Simulation summary

Sc2Se2Te (space group Immm)
functional: PET-OMat-S (machine-learned potential)
shear modulus (Hill average): 27.08 GPa
Young's modulus (Hill average): 67.48 GPa
Poisson's ratio (Hill average): 0.246
longitudinal speed of sound in a polycrystal: 4.188 km/s
transverse speed of sound in a polycrystal: 2.431 km/s
elastic Debye temperature: 267.0 K

HfTi3MoC5 (space group R3m)
functional: OFR2
formation energy: -0.86 eV per atom

UCo2Ge2 (space group I4/mmm)
functional: HSE
density of states within about 0.2 eV of the Fermi level: 0.509 states/eV per atom
spin polarisation near the Fermi level: -38.82 %
largest spin moment on one atom: 2.011 μB

Sr2FeCuO4 (space group C2/m), external pressure of 4.5 GPa
functional: r²SCAN
largest spin moment on one atom: 2.595 μB

Ni3CdAl2 (space group P4/mmm)
functional: PET-OMat-S (machine-learned potential)
lowest optical phonon at the zone centre (negative if imaginary): 95.93 cm⁻¹

Cr2NbVO8 (space group P2/m), on the lattice of Ti2NbVO8
functional: HSE
net magnetic moment: 0.50 μB per atom

Ge (space group P6/mmm)
functional: DFT-LDA
volume: 17.9 Å³ per atom
experiment: Ge (Fd-3m): volume = 22.63 Å³/atom (298 K, diffraction)

RuCu3Al3 (space group R3m), -1% [11-20] uniaxial strain
functional: HISS
density of states within about 0.2 eV of the Fermi level: 0.332 states/eV per atom
energy relative to the unstrained cell: 0.856 meV/atom
uniaxial stress, positive in tension: -1.819 GPa